Calculated properties

Compound, Symmetry, System, Theory, Remark, Result, measured
MnCoC2, Amm2, at 6 GPa, PBEsol+DMFT, -, largest long-lived d-shell local moment in the paramagnetic state 0.142 Bohr magnetons; maximum instantaneous local moment of a d shell 1.852 Bohr magnetons; m*/m_band 1.250, -
zeta-V4C3, -, -, OFR2, -, formation energy -0.63 eV atom⁻¹, -
orthorhombic InNbH5, Imma, -, GGA-PBEsol, -, volume 9.5 Å³/atom, -
Zn2Hg2SSe3, P-421m, -, WC, -, R at 589 nm 28.68 %; refractive index at 589 nm 3.036; extinction coefficient k at 589 nm 0.859; refractive index at 193 nm 1.994; extinction coefficient k at 193 nm 1.643, -
monoclinic Sc2Zr3Co2, C2/m, P = 6 GPa, DFT-LDA, -, mean density of states in a window of roughly ±0.2 eV centred on E_F 1.122 states/eV per atom, -
hexagonal CaCdPH, P63mc, (0001)-plane biaxial strain: -2%, GGA-PBEsol, -, volume 18.0 Å³/atom, -
orthorhombic Sc2ZnCoGa4, Amm2, -, MACE-MPA-0 (machine-learned potential), without LO-TO splitting, maximum zone-center phonon frequency (no LO-TO splitting) 241 cm-1, -
HgZn2Cd2STe4, P1, -, B1WC, -, theoretical minimum direct energy gap 1.281 eV, -
tetragonal Y2Co4Si3P, P4mm, -, PET-OMat-S (machine-learned potential), -, bulk modulus B 146 GPa, -
Y2ScGaN4, Fmmm, -, DFT-LDA, doubtful: it includes the strain energy of another functional's geometry, formation energy -1.82 eV atom⁻¹, -
IrMn, P4/mmm, +1.5% biaxial strain in the (001) plane, GGA-PBEsol, -, lattice parameter a 2.700 Å; cell length c 3.534 Å; ρ_calc 15.93 g/cm³; average distance from each atom to its closest neighbor 2.602 Å; min. Mn–1NN distance 2.602 Å; longest Mn–neighbour distance in the first coordination sphere 2.700 Å, "unstrained IrMn (P4/mmm): a = 2.726, c = 3.643 Å (diffraction)"
Ga8P7Sb, I-42m, -, PET-OMat-S (machine-learned potential), -, elastic stiffness c44 57.41 GPa; Hill-averaged Poisson ratio 0.230; Vickers hardness (empirical model) 6.892 GPa; polycrystalline longitudinal sound velocity 5.527 km s⁻¹; transverse elastic wave velocity in the polycrystal 3.275 km s⁻¹; θ_D from the mean sound velocity 386.2 K, -
monoclinic Au2Ag3, P2/m, -, r2SCAN meta-GGA, -, minimum distance from Au to any other atom 2.887 Å, -
As5P, -, two-dimensional (2D) nanosheet, r2SCAN meta-GGA, doubtful: it relaxed to a cell whose proportions differ from the given one's by over 8%, frequency of the lowest Γ-point optical mode (negative values denote imaginary frequencies) 26.64 cm-1, -
monoclinic ordered Al0.75Ga0.25GeSe, C2/m, -, DD-r2SCANH, -, theoretical band gap E_g 1.44 eV, -
Ca2MnZnO2SeS, P3m1, -, HSE06 hybrid DFT, -, theoretical band gap E_g 2.18 eV, -